DFT results

InGaZnO₄ (R3m), pressure: 16 GPa
functional: TASK
calculated band gap: 2.95 eV
measured: InGaZnO4 (R-3m) at ambient pressure: band gap 3.27 eV (powder, optical gap)

B₅N₃PAs (Imm2), pressure: 6 GPa
functional: mBJ
calculated smallest direct gap: 1.158 eV

HfTi₃CN₃ (Pm3̄m)
functional: HSE03
bulk modulus: 292 GPa

CsNa₂Au₃Br₆ (C2/m)
functional: PBEsol
bulk modulus: 10 GPa

Na₂TiTeO₆ (R3̄)
functional: MACE-MPA-0 (machine-learned potential)
elastic constant C44: 9.14 GPa
Poisson's ratio (Hill average): 0.373
longitudinal speed of sound in a polycrystal: 6.405 km/s
transverse speed of sound in a polycrystal: 2.881 km/s
elastic Debye temperature: 429.1 K

TiGaSi (Cmcm), uniaxial [010] strain of +1.6%
functional: PBEsol
volume: 14.8 Å³/atom

TbGeBi (Cmcm)
functional: SevenNet-l3i5 (machine-learned potential)
remark: without LO-TO splitting
highest zone-center phonon: 142 cm-1

Ni₂B (I4/mcm), uniaxial [001] strain of -2.4%
functional: TPSS
calculated band gap: 0.00 eV
measured: unstrained Ni2B (I4/mcm): band gap 0 eV (metallic, no gap)